First-principles data

We ran DFT (r2SCAN) on a tetragonal ScGa2Al(100) slab (space group P4/mmm, no. 123) and found that its E_surf is 1.10 J/m².

We ran r2SCAN+DMFT at 600 K with a fixed double counting, paramagnetic, from the conductivity under 0.5 eV on BaLa2Mn3Sn3 (space group P4/nmm) (double counting: fixed, bands: r2scan, kelvin: 600, wavelength: 5000) and found that its plasma energy from the DMFT conductivity integrated up to 0.5 eV is 2.32 eV.

We ran HSEsol on triclinic Cr4Ti5GeO18 (space group P1, no. 1) (remark: the magnetic order is undecided) and found that its maximum on-site magnetic moment is 2.39 μB, its μ_0M_s is 0.25 T and its energy gain of the FM state over the most stable alternative spin configuration is -10 meV per magnetic atom.

We ran r2SCAN+rVV10 on rhombohedral NaSn2As2 (space group R-3m, no. 166) and found that its current spin polarisation (positive for majority spin) is 0.00 %, its rms Fermi velocity is 4.84 10⁵ m/s, its lowest intraband plasma frequency over all polarization directions is 1.97 eV, its resistivity–MFP product is 33.9 10⁻¹⁶ Ω m², its ρλ along the best axis is 28.4 10⁻¹⁶ Ω m² and its worst-axis ρλ product is 55.2 10⁻¹⁶ Ω m².

When rhombohedral WB6C6N6 (space group R-3, no. 148) (temperature: 300) is calculated with Boltzmann equation in PET-MAD, on a structure that the potential relaxed and DFT didn't, the MLIP-BTE fraction of phonon thermal conductivity arising from intermode tunneling at room temperature is 1.02 %, the four-phonon scattering fraction for heat-carrying phonons at room temperature (BTE, MLIP) is 1.9 %, the phonon MFP at 50% of cumulative κL at room temperature from the Boltzmann transport equation with an MLIP is 76.8 nm, the lattice thermal conductivity κa at room temperature (Boltzmann transport, ML potential) is 101.07 W m-1 K-1, the b-axis lattice thermal conductivity at room temperature (machine-learned interatomic potential, phonon BTE) is 101.07 W m-1 K-1 and the phonon thermal conductivity along the c axis at room temperature from the BTE with an ML potential is 19.41 W m-1 K-1.

We ran DFT (r2SCAN) on cubic Nb3N4 (space group Pm-3m, no. 221) and found that its ρ_calc is 7.05 g/cm3, its energy above the convex hull of competing phases is 138 meV atom⁻¹, its atomisation energy per atom is 6.57 eV/atom and its total DOS at the Fermi energy is 0.25 per eV per atom.

When trigonal Mg2Ag3In (space group P-3m1, no. 164) is calculated with DFT (r2SCAN), the ρ_calc is 7.30 g/cm3, the energy above the convex hull of competing phases is 0 meV atom⁻¹, the atomisation energy per atom is 2.58 eV/atom and the total DOS at the Fermi energy is 0.23 per eV per atom.

We ran r2SCAN+U on cubic La2Ni2O7 (space group Fd-3m, no. 227) and found that its theoretical band gap is 0.00 eV.

We ran DFT (r2SCAN) on Sc4As3Se (space group Cmmm) and found that its r2SCAN resistivity of a square wire of width 8 nm at room temperature, including any spin-orbit correction is 32.2 μΩ·cm, its Drude relaxation time at room temperature (r2SCAN, with any spin-orbit correction) is 20.3 fs, its r2SCAN Ziman electron-phonon resistivity at 77 K, SOC-corrected where applicable is 1.69 μΩ·cm, its plasma frequency ωp (r²SCAN, with any spin-orbit correction) is 3.83 eV, its relative increase in electron-phonon resistivity with temperature at room temperature in r²SCAN (spin-orbit correction included, if any) is 0.386 % per K and its electrical resistivity anisotropy ratio (max/min) is 1.03.

We ran Boltzmann equation in r2SCAN+rVV10 on zinc-blende indium phosphide (space group F-43m, no. 216) (temperature: 300) and found that its mean phonon thermal conductivity κph at room temperature calculated using r2SCAN with van der Waals corrections is 70.4 W m-1 K-1, its worst-direction phonon thermal conductivity kph at room temperature (Boltzmann transport, r2SCAN) is 70.42 W m-1 K-1, its max-to-min anisotropy ratio of the phonon thermal conductivity at room temperature from r²SCAN BTE calculations is 1.00, its ⟨Γ/ω⟩ (phonon BTE, r2SCAN, 300 K) is 0.30 % and its fraction of the phonon thermal conductivity carried by interband tunneling at room temperature (r2SCAN BTE) is 0.00 %. As measured, it has a thermal conductivity of 68 W/(m K) (300 K, handbook value).

When monoclinic dichromium pentoxide (Cr2O5) (space group C2/c, no. 15) is calculated with DFT (r2SCAN), the maximum on-site magnetic moment is 1.04 μB, the μ_0M_s is 0.35 T and the energy gain of the FM state over the most stable alternative spin configuration is 32 meV per magnetic atom.

We ran DFT (r2SCAN) on rhombohedral CaYOsIr3 (space group R3m, no. 160) and found that its ρ_calc is 13.93 g/cm3, its energy above the convex hull of competing phases is 27 meV atom⁻¹, its atomisation energy per atom is 6.49 eV/atom and its total DOS at the Fermi energy is 0.77 per eV per atom.